Computed values

Crystal & Symmetry & Case & expt. & Functional & Remark & Result \\
\hline
CoNi3Ge2Si2 & Pm & +3% biaxial strain in the (001) plane & - & PBEsol & - & volume per atom 12.7 Å³/atom \\
trigonal Al₇Rh₃TiW & P312 & - & - & PET-OMAD-S (machine-learned potential) & - & lowest q = 0 optical phonon frequency ν_opt (minus sign if imaginary) 72.37 cm⁻¹ \\
cubic silver iodide & Fm3̄m & - & AgI (P6mm): volume = 34.45 Å³/atom (diffraction) & PBE & - & volume per atom 29.1 Å³/atom \\
L12 InLa₃ & - & (110) plane strained biaxially by -1% & unstrained InLa3 (Pm-3m): volume = 32.88 Å³/atom (diffraction) & r2SCAN & - & volume per atom 32.3 Å³/atom \\
Heusler Zn₂CuAu & Fm3̄m & - & - & PBEsol & - & lowest q = 0 optical phonon frequency ν_opt (minus sign if imaginary) 105.8 cm⁻¹ \\
monoclinic Ir₂B₃ & C2/m & +1.5% strain applied along the [001] axis & - & LDA & - & N(E) within ~0.2 eV of EF 0.312 states/eV per atom \\
CaCu5-type LaCu5 & P6/mmm & - & formation enthalpy = -75.7 kJ/mol (298 K) & PET-OMat-S (machine-learned potential) & - & formation energy -0.16 eV per atom \\
tetragonal ordered Zr₀.₁₂₅Ti₀.₈₇₅Co & I4/mmm & - & - & PBE & - & volume per atom 13.6 Å³/atom \\
trigonal GaCaLiAs₂ & P3m1 & biaxially strained by -3.6% in the (0001) plane, cell otherwise fixed & - & r2SCAN & - & calculated bandgap 0.25 eV \\
HfZrO4 & Pmmn & - & - & B3LYP & - & calculated Eg^dir 6.203 eV \\
monoclinic ordered ZnS₀.₅Se₀.₅ & Cm & - & - & PBEsol & - & Voigt–Reuss–Hill shear modulus 31.62 GPa; Hill-averaged Young's modulus 82.69 GPa \\
Gd2AuAl6Si4 & R-3m & - & - & PBE+U & - & total magnetic moment per atom 1.11 μB per atom \\
trigonal Al₃N₂P & P3m1 & - & - & PBE & - & lowest q = 0 optical phonon frequency ν_opt (minus sign if imaginary) 119.3 cm⁻¹ \\
orthorhombic TiNa₄P₂O₉ & Cmme & uniaxial [001] strain of +2%, laterally clamped & - & PBEsol & - & lowest q = 0 optical phonon frequency ν_opt (minus sign if imaginary) -107.0 cm⁻¹ \\
VNi3Si8 & Cmmm & - & - & PBEsol & doubtful: it includes the strain energy of another functional's geometry & formation energy -0.31 eV per atom \\
cubic titanium dioxide & Fm3̄m & - & - & PBE & doubtful & stiffness matrix element C11 590.6 GPa \\
rock-salt niobium carbide & Fm3̄m & constrained to the NbN lattice & unstrained NbC (Fm-3m): shear modulus = 198 GPa (room-temperature experiment of Brown et al. 1966), Young's modulus = 580 GPa; unstrained NbC (rock salt, Fm-3m): C11 = 620 GPa (single crystal), C12 = 200 GPa (single crystal) & PBEsol & - & N(E) within ~0.2 eV of EF 0.341 states/eV per atom; average band velocity magnitude at EF 8.525 10⁵ m/s; Voigt–Reuss–Hill shear modulus 251.1 GPa; Hill-averaged Young's modulus 620.5 GPa; stiffness matrix element C11 880.5 GPa; stiffness matrix element C12 146.6 GPa \\
monoclinic Ga₂AlInO₆ & Cm & +2.4% strain applied along the [100] axis & - & r2SCAN & - & a 11.71 Å; b-axis length 3.047 Å; lattice parameter c 6.276 Å; density 5.823 g/cc; average nearest-neighbour interatomic distance 1.888 Å; shortest In–neighbor distance in the first coordination shell 2.004 Å \\
trigonal Ni₅CoO₆ & P3̄m1 & - & - & PET-OMat-S (machine-learned potential) & - & Voigt–Reuss–Hill shear modulus 87.99 GPa; Hill-averaged Young's modulus 227.1 GPa; stiffness matrix element C11 294.3 GPa; stiffness matrix element C12 118.6 GPa; stiffness matrix element C13 127.0 GPa; stiffness matrix element C33 289.0 GPa \\
BiAlO2Te & I4mm & - & - & SevenNet-l3i5 (machine-learned potential) & - & stiffness matrix element C11 136.8 GPa; stiffness matrix element C12 54.64 GPa; stiffness matrix element C13 5.25 GPa; stiffness matrix element C33 8.86 GPa; stiffness matrix element C44 -2.58 GPa \\
hexagonal ZnCo & P6/mmm & (0001)-layered antiferromagnetic order & - & PBEsol & - & N(E) within ~0.4 eV of EF 0.856 states/eV per atom; max. atomic spin moment ms 1.361 μB \\
Ta2Nb4Se15 & Cm & - & - & rSCAN & doubtful: the gap is so narrow that the bands may be inverted & average electron effective mass 0.59 m_e \\
orthorhombic Fe₃Cr₃Ge₂ & Amm2 & shear strain of +3% between the [100] and [010] directions & - & PET-OMat-S (machine-learned potential) & - & ΔE vs. the undeformed cell 0.811 meV per atom; shear stress 0.699 GPa \\
high-temperature V3O5 & C2/c & -3% biaxial strain in the (001) plane & unstrained V3O5 (monoclinic, low-temperature, P2/c): optical gap = 0.62 eV (below the 430 K transition, optical data) & LDA & - & calculated bandgap 0.00 eV \\